Computed values

Experimentally, LiZnN (F-43m) has a band gap of 1.91 eV (at an unstated temperature).
Q: What does HSE06@PBE give for half-Heusler lithium zinc nitride?
A: The calculated E$_g$ is 1.92 eV.

Q: What does HSE03 give for In$_3$SbSe$_3$Te$_3$ (Pm, monoclinic) (keeping the Bi$_3$SbSe$_3$Te$_3$ lattice)?
A: The calculated E$_g$ is 0.00 eV.

Task: estimate the PBEsol result for ordered Ta$_{0.5}$Nb$_{0.5}$Mo (P2/m, monoclinic) (+2.4% [100] uniaxial strain).
Answer: calculated E$_g$ 0.00 eV

Q: What does PBEsol give for Cs$_2$BaZrS$_4$ (P$\bar{3}$m1, trigonal)?
A: The calculated E$_g$ is 0.00 eV.

Task: estimate the PBEsol result for Cs2HfI6 (Fm-3m).
Answer: calculated E$_g$ 2.01 eV

Task: estimate the PBE+U result for α-cobalt sulfate (moments aligned ferromagnetically).
Answer: calculated E$_g$ 2.80 eV

When SnO2 (P42/mnm) is measured, the band gap is 3.7 eV (n-type).
Task: estimate the PBE result for cassiterite (tin dioxide) ((001)-plane biaxial strain: +2%).
Answer: calculated E$_g$ 0.50 eV

Q: What does HSE06 give for AgCu$_2$Br$_3$ (I$\bar{4}$m2, tetragonal)?
A: The calculated E$_g$ is 2.01 eV.

Task: estimate the PBE result for SnGeSi (Imm2, orthorhombic) (+2% [100] uniaxial strain).
Answer: calculated E$_g$ 0.00 eV

Q: What does HSE06@PBE give for Cd$_3$Zn$_3$S$_4$Se$_2$ (P3m1, trigonal) (-3% (0001) biaxial strain, out-of-plane dimension fixed)?
A: The calculated E$_g$ is 1.54 eV.

Task: estimate the r²SCAN result for AlBNP (P3m1, trigonal) ((0001)-plane biaxial strain: +2%).
Answer: calculated E$_g$ 1.47 eV

Task: estimate the GLLB-SC result for Al2PSb (R3m) (-3% uniaxial strain along [0001], other dimensions held).
Answer: calculated E$_g$ 1.31 eV